Simulation summary

Q: What does PBE give for the (11-20) surface of MgZnO2 (space group R3m) (8.1 Å film)?
A: The IP is 5.5 eV.

Task: estimate the HSE06+D3(BJ)-ATM result for a (112̄0)-oriented surface of Mg₃ZnO₄ (space group R3̄m, rhombohedral) (6.0 Å film).
Answer: IP 5.7 eV

Task: estimate the HSE06@PBE result for a 2D sheet of HfZr₂Se₆ (space group C2/m, monoclinic) (2 layers).
Answer: IP 5.9 eV

Q: What does PBEsol give for a (001)-oriented surface of rock-salt rubidium fluoride (space group Fm3̄m, cubic) (17.2 Å film)?
A: The IP is 5.7 eV.

Q: What does PBEsol give for a (112̄0)-oriented surface of AlBN₂ (space group P3m1, trigonal) (8.6 Å film)?
A: The IP is 5.2 eV.

Q: What does PBE give for S substituting for Br in a sheet of LiO4Br (1 in 4)?
A: The IP is 8.2 eV.

Task: estimate the LDA result for a 2D sheet of orthorhombic germanium selenide (1 layer).
Answer: IP 4.4 eV
In experiments on GeSe (orthorhombic layered, Pnma), the ionisation energy is 5.48 eV (XPS).

Q: What does PBEsol give for the (11-20) surface of HgZnSSe (space group R3m) (4.1 Å film)?
A: The IP is 5.7 eV.

Q: What does r2SCAN+D3(BJ)-ATM give for a sheet of Sb6SSe4Te4 (remark: doubtful)?
A: The IP is 5.4 eV.

Q: What does PBE0@PBE give for a 2D sheet of orthorhombic germanium monosulfide (space group Pnma, orthorhombic) (3 layers)?
A: The IP is 5.6 eV.
Experimentally, GeS (orthorhombic (GeS-type, Pnma)) has an ionisation energy of 5.7 eV (photoemission).

Q: What does PBE give for a (311)-oriented surface of cubic strontium fluoride (space group Fm3̄m, cubic) (5.3 Å film)?
A: The IP is 6.2 eV.
In experiments on SrF2 (Fm-3m), the ionisation energy is 10.96 eV (printed as work function, Fermi energy plus half the gap).

Task: estimate the PBEsol result for a (001)-oriented surface of ferruccite (sodium tetrafluoroborate) (10.4 Å film).
Answer: IP 9.2 eV

Q: What does PBE give for the (11-20) surface of wurtzite CuCl (space group P63mc) (5.7 Å film)?
A: The IP is 5.6 eV.

Task: estimate the PBE result for a (101)-oriented surface of rutile magnesium fluoride (7.7 Å film).
Answer: IP 8.3 eV

Task: estimate the PBE0@PBE result for a (001)-oriented surface of monoclinic zirconia (10.6 Å film).
Answer: IP 8.7 eV

Task: estimate the PBE result for the (001) surface of GeSiO4 (space group P21) (21.4 Å film).
Answer: IP 8.1 eV